Computed values

- Ag₂AlGaSe₄ [I-4, No. 82]: PET-MAD-S 1.6 (machine-learned potential) elastic stiffness coefficient c44 23.22 GPa, Poisson's ratio ν_H in the Hill approximation 0.350, longitudinal wave velocity of the polycrystalline aggregate 3.835 km s⁻¹, polycrystalline shear wave velocity 1.840 km s⁻¹, Debye characteristic temperature from elastic data 211.4 K
- FeCo₂Sn₃ [Cmmm, No. 65], +1% uniaxial strain along [100]: GGA-PBEsol magnetization M 0.3 μ_B/atom
- lithium niobite [P3m1, No. 156]: GGA-PBE theoretical density 5.360 g/cc, average nearest-neighbor distance 2.075 Å, cell length a 2.918 Å, unit-cell parameter c 22.16 Å
- orthorhombic SbNi₃: GGA-PBEsol N(E) within ~0.2 eV of E_F 0.716 states/eV per atom
- HgO [P3221]: r²SCAN+D3(BJ) enthalpy of formation -0.4 eV/atom [expt.: formation enthalpy -89.54 kJ/mol (red hexagonal)]
- B2 CoTi [Pm-3m]: GGA-PBE magnetization M 0.0 μ_B/atom
- Ru₂Cl₃Br₃ [Pm, No. 6], +1% biaxial strain in the (001) plane, other dimensions held: PBE+D3(BJ) (remark: doubtful) N(E) within ~0.4 eV of E_F 0.607 states/eV per atom
- NiAs-type chromium monoantimonide: r²SCAN+rVV10 magnetization M 1.4 μ_B/atom
- A15 Nb₃Si: PET-OMat-S (machine-learned potential) mean atomic volume 17 Å³ per atom [expt.: Nb3Si (Pm-3m): volume 18.79 Å³/atom (diffraction)]
- L10 TiGa [P4/mmm, No. 123], -2.4% uniaxial strain along [001]: GGA-PBE calculated VBM–CBM gap 0.0 eV
- InGaSb₂ [P3m1, No. 156]: GGA-PBEsol theoretical density 5.632 g/cc, average nearest-neighbor distance 2.697 Å, cell length a 4.452 Å, unit-cell parameter c 7.353 Å, mean bond length between the Sb site and its 4 nearest neighbours 2.738 Å
- niobium(IV) carbide [P6₃/mmc, No. 194]: GGA-PBE mean atomic volume 12 Å³ per atom [expt.: NbC (Fm-3m): volume 11.16 Å³/atom (diffraction)]